Calculated properties

- tetragonal cesium strontium fluoride Cs4Sr3F10 (I4/mmm): r²SCAN me* (∥ ab) 0.48 mₑ, me* along c 0.81 mₑ
- monoclinic KS2O3 (dipotassium tetrathionate) (Cc): r²SCAN me* along c 3.9 mₑ, electron effective mass along the b axis 37 mₑ
- triclinic thallium uranium telluride Tl5UTe5 (P-1): r2SCAN+rVV10 volume 37.0 Å³ per atom
- TbPtAl (Pnma): r²SCAN nearest-neighbour bond length d(Pt–Al) 2.59 Å, nearest-neighbour bond length d(Tb–Pt) 2.85 Å
- orthorhombic mercury zinc selenide HgZn3Se4 (Pmn21): r2SCAN+rVV10 effective mass of holes in the a direction 0.57 mₑ, mh* along b 0.93 mₑ, mh* along c 1.4 mₑ
- CuGa2AsS2 (I-4m2): r²SCAN effective mass of holes in the a–b plane 0.60 mₑ, mh* along c 0.87 mₑ
- Sc3Sn7 (Cmmm): r²SCAN density of states at the Fermi level 0.37 per eV per atom
- Pa2SCl8 (C2/m): r2SCAN+rVV10 shifted to the HSE06 gap refractive index at 589 nm normal to the ab plane 1.96, b-axis refractive index at 589 nm 2.03, a-axis refractive index at 589 nm 2.49
- cubic intermetallic Th6Mg23 (Fm-3m): r²SCAN partial DOS of Th 6d states at EF per eV and Th atom 1.59, partial DOS of Th 5f states at EF per eV and Th atom 0.37
- orthorhombic nickel palladium germanide NiPdGe2 (Pmn21): r²SCAN average Bader volume of Ni 12.4 Å³, average Bader volume of Pd 16.6 Å³, average Bader volume of Ge 15.1 Å³
- monoclinic intermetallic Mg8IrPt2 (C2/m): r²SCAN calculated electronic band gap Eg with SOC included 0.00 eV
- C10H6F4O4 (P21/c): r2SCAN+rVV10 volume 9.8 Å³ per atom; vs expt.: volume 10.75 Å³/atom (296 K, diffraction)
- rhombohedral intermetallic Y3MnAu5 (R-3): r²SCAN magnitude of the Mn spin magnetic moment with spin-orbit coupling 4.21 Bohr magnetons
- monoclinic iron tantalum sulfide FeTa2S6 (Cm): r2SCAN+rVV10 E_coh (SOC) 5.28 eV/atom
- monoclinic ferric orthophosphate: r2SCAN+U n(Fe 3d) per atom summed over filled states 5.6, centroid of the occupied Fe 3d PDOS (E_VBM = 0) -5.38 eV, n(P 3p) per atom summed over filled states 1.0, centroid of the occupied P 3p PDOS (E_VBM = 0) -4.96 eV, n(O 2p) per atom summed over filled states 5.1, centroid of the occupied O 2p PDOS (E_VBM = 0) -2.73 eV
- Rh4Zn2GaGe (P4/mmm): r²SCAN mean Bader effective charge QB of Rh -0.55 e, mean Bader effective charge QB of Zn 0.54 e, mean Bader effective charge QB of Ga 0.65 e, mean Bader effective charge QB of Ge 0.46 e